## PtAuCuAl [Pmmm], at 9 GPa
PBEsol results
lattice parameter along the a axis: 3.662 Å
unit-cell parameter b: 3.787 Å
cell parameter along the c axis: 3.933 Å
ρ: 14.69 g/cc
mean nearest-neighbor separation: 2.634 Å

## BiVSe4 [P-6m2], +0.5% biaxial strain in the (0001) plane
PBE+D3(BJ) results
lattice parameter along the a axis: 3.518 Å
cell parameter along the c axis: 12.94 Å
ρ: 6.893 g/cc
mean nearest-neighbor separation: 2.716 Å
shortest Se–neighbor distance in the first coordination shell: 2.545 Å
longest Se–neighbour distance in the first coordination sphere: 2.887 Å

## KNbWO6 [Imma]
PBEsol results
formation energy from the elements: -2.44 eV/atom

## GeSi2N4 [P21/m], +3% shear strain between [010] and [100]
PBE results
directional harmonic mean hole mass ⟨1/m<sub>h</sub>*⟩⁻¹: 1.148 m0
strain energy per atom: 2.587 meV per atom
τ<sub>shear</sub>: 2.447 GPa

## tetragonal In1 K1 Se2 [I-42d], ε<sub>biax</sub> = -2% in the (001) plane
HSE06@PBE results
calculated smallest valence-to-conduction band gap at the same k-point: 2.266 eV
experimental value: In1 K1 Se2 (C2/c): band gap = 2.71 eV (film, UV/visible spectroscopy)

## TiSnS4 [Imma], -1% uniaxial strain along [010]
PBE results
volume: 22.3 Å3/atom

## rhombohedral ordered Hf<sub>0.4</sub>Ti<sub>0.6</sub>N [R-3m]
PET-OMat-S (machine-learned potential) results
volume: 10.5 Å3/atom

## MgCaO2 [R-3m], -1% biaxial strain in the (11-20) plane
CHGNet 0.3.0 (machine-learned potential) results
strain energy per atom: 1.564 meV per atom
average in-plane stress (tensile positive): -2.179 GPa